DFT results

compound, space group, case, theory, remark, result, lab value
Ta2W6NbMo, Amm2, -, MACE-MPA-0 (machine-learned potential), -, formation enthalpy -0.1 eV/atom, -
In3P2As, Immm, -, r2SCAN, -, formation enthalpy -0.1 eV/atom, -
pyrochlore Lu₂V₂O₇, Fd3̄m, under 6 GPa pressure, PBEsol+DMFT, -, maximum dynamically screened moment of a d shell in the paramagnetic state 0.982 μ_B; maximum short-time (τ = 0) d-shell moment 1.523 μ_B, -
Hf2NbS5Te, P3m1, -, HSE06, -, theoretical energy gap 0.0 eV, -
La4Tl2O, I4/mmm, -, r2SCAN, -, c33 80.89 GPa; c44 19.89 GPa; Poisson's ratio (Voigt–Reuss–Hill average) 0.298; v_L (polycrystal) 3.510 km/s; transverse wave speed c_T in a polycrystalline solid 1.882 km/s; Θ_D (elastic) 201.2 K, -
B2PSb, I-42d, -, PET-MAD-S 1.6 (machine-learned potential), -, c44 147.0 GPa; Poisson's ratio (Voigt–Reuss–Hill average) 0.165; estimated Vickers hardness (empirical correlation) 18.00 GPa; v_L (polycrystal) 7.702 km/s; transverse wave speed c_T in a polycrystalline solid 4.879 km/s; Θ_D (elastic) 656.0 K, -
Se1 Sn1 Te1, I2₁2₁2₁, -, optB88-vdW, doubtful: it relaxed to a cell whose proportions differ from the given one's by over 8%, formation enthalpy -0.2 eV/atom, -
Zr3PbC, Cmcm, -, MACE-MPA-0 (machine-learned potential), -, V/N 19 Å^3/atom, -
Ag1 Cu4 Ga2 Li1 S8, Amm2, -, PBEsol, -, V/N 19 Å^3/atom, -
CoAuInSb, P-1, -, r2SCAN, -, V/N 20 Å^3/atom, -
Ca1 Ir1 La1 Zn1, Amm2, under uniaxial strain of -0.75% in the [001] direction, r2SCAN, -, theoretical energy gap 0.0 eV, -
cubic perovskite strontium ferrate(IV), -, (111)-plane biaxial strain: -1%, r2SCAN, -, unit cell dimension a 3.815 Å; calculated density 5.728 g/cc; average nearest-neighbor distance 2.063 Å; shortest bond length from Fe to its first coordination sphere 1.907 Å; longest Fe–neighbour distance in the first coordination sphere 1.907 Å; strain component in the direction normal to (111) 0.490 %, "unstrained SrFeO3 (cubic perovskite, Pm-3m): a = 3.868 Å (powder, synchrotron XRD); unstrained SrFeO3 (perovskite, Pm-3m): density = 5.488 g/cm³ (from unit-cell volume)"
Pd4 Sc3 Ti1, I4/mmm, -, r2SCAN, -, formation enthalpy -0.8 eV/atom, -
silver antimony sulfide, Pnma, (010)-plane biaxial strain: +0.5%, PBEsol, -, V/N 23 Å^3/atom, unstrained AgSbS2 (C2/c): volume = 23.17 Å³/atom (diffraction)
Cr1 Mo1 Pt6, P4/mmm, -, PBEsol+DMFT, -, maximum dynamically screened moment of a d shell in the paramagnetic state 3.943 μ_B; maximum short-time (τ = 0) d-shell moment 4.093 μ_B, -
Mo3IrPtAl3, R3, -, r2SCAN, -, unit cell dimension a 6.937 Å; unit-cell parameter c 8.633 Å; calculated density 10.47 g/cc; average nearest-neighbor distance 2.520 Å, -